DFT results

Calculations on Ga₆InAlN₈ [#111] with GLLB-SC yield a calculated smallest valence-to-conduction band gap at the same k-point of 2.766 eV.

Calculations on Sn₃Bi₂ [#224] (+1.5% strain applied along the [111] axis) with PBE yield a cell length a of 7.320 Å, a calculated density of 6.558 g/cm³, a mean NN distance of 3.168 Å, a shortest center-to-vertex distance in the Bi coordination polyhedron of 3.167 Å, a longest Bi bond length in the first coordination shell of 3.176 Å and an avg. transverse strain ε_T of -0.795 %.

Experimentally, SnO2 (P42/mnm) has a bulk modulus of 205 GPa. Calculations on fluorite-type SnO2 [Fm-3m] with rigid-ion Morse (force field) yield a compression modulus of 233 GPa.

With PET-OMAD-S (machine-learned potential), we obtain for MgCd3S2Se2 [P3m1] a mean atomic volume of 25.9 Å^3/atom.

With PET-MAD-S 1.6+D3(BJ) (machine-learned potential), we obtain for gold monoiodide (AuI) [#138] a Hill-averaged shear modulus G_H of 6.62 GPa, a Hill-averaged Young's modulus of 17.82 GPa, an elastic modulus C11 of 34.91 GPa, an elastic modulus C12 of 11.60 GPa, an elastic modulus C13 of 12.25 GPa and an elastic modulus C33 of 30.41 GPa.

Calculations on MnCoNi₆ [#25] with r2SCAN yield an electronic density of states near the Fermi level (within about 0.2 eV) of 0.884 states/eV per atom, a spin polarization near the Fermi level of -69.33 % and a largest local magnetic moment (spin contribution) of 3.538 Bohr magnetons.

With LDA, we obtain for lanthanum(III) oxide (La₂O₃) [#164] (-2.4% (101̄0) biaxial strain) an energy relative to the unstrained structure of 8.712 meV per atom and a mean in-plane stress σ_∥ (positive = tensile) of -3.691 GPa.

With PET-MAD-S 1.6+D3(BJ) (machine-learned potential), we obtain for InGa7N8 [P3m1] a mean atomic volume of 11.8 Å^3/atom.

Measurements on TiO2 (P42/mnm) find a band gap of 3.0 eV (rutile). Calculations on rutile titania with HSEsol yield a calculated band gap of 3.36 eV.

Calculations on indium monotelluride (InTe) [#194] (keeping the InSe lattice) with PBE+D3(BJ) yield a softest optical mode frequency at q = 0 (negative if unstable) of 16.73 cm^-1.

Calculations on GaB₅N₄P₂ [#156] with PBE+D3(BJ) yield a heat of formation of -0.11 eV/atom.

In the lab, ScAl3C3 (P63/mmc) shows a volume of 11.68 Å³/atom (diffraction). Calculations on ScAl₃C₃ [#194] with PBEsol yield a mean atomic volume of 11.5 Å^3/atom.

With PBEsol, we obtain for Al₂NP [#156] (-1% (0001) biaxial strain) a mean atomic volume of 14.7 Å^3/atom.

Calculations on InGaSSe [#156] with LDA yield a calculated band gap of 0.49 eV.

Calculations on Cd2STe [P3m1] with PET-OMAD-S (machine-learned potential) (remark: without LO-TO splitting) yield a maximum zone-center phonon frequency (no LO-TO splitting) of 257 cm^-1.

Calculations on titanium orthosilicate (TiSiO₄) [#216] with GW (G0W0 from PBE) yield a calculated band gap of 6.97 eV.

Calculations on titanium monoboride (TiB) [#62] (under +2.25% shear between [001] and [010]) with SevenNet-0 (machine-learned potential) yield an energy relative to the unstrained structure of 2.043 meV per atom and a shear stress of 2.736 GPa.

With PBEsol, we obtain for ordered Al₀.₈In₀.₂N [#166] (remark: doubtful) a directional harmonic mean hole mass ⟨1/m_h*⟩⁻¹ of 0.644 m₀.

Calculations on a 2D sheet of ZrSnSe₂Te₂ with PBEsol (remark: doubtful) yield an electronic density of states near the Fermi level (within about 0.2 eV) of 0.293 states/eV per atom.

With HSE06, we obtain for AlBiFe₂O₆ [#146] (keeping the ScBiFe₂O₆ lattice) a calculated smallest valence-to-conduction band gap at the same k-point of 2.558 eV and a largest local magnetic moment (spin contribution) of 4.142 Bohr magnetons.

With SevenNet-l3i5+D3(BJ) (machine-learned potential), we obtain for BaSrOS [#160] a heat of formation of -2.41 eV/atom.

With r2SCAN, we obtain for palladium(II) selenide (PdSe) [#194] (remark: without LO-TO splitting) a maximum zone-center phonon frequency (no LO-TO splitting) of 177 cm^-1.

With PBE, we obtain for cubic tricobalt tetraoxide (uniaxial [001] strain of +1.5%, laterally clamped) (remark: doubtful) an energy relative to the unstrained structure of 1.473 meV per atom and a uniaxial tensile stress (negative in compression) of 4.023 GPa.

Calculations on a 2D sheet of InTeI (uniaxially strained by +0.75% along a shortest lattice vector) with RPBE yield an electron affinity (EA) of 4.13 eV.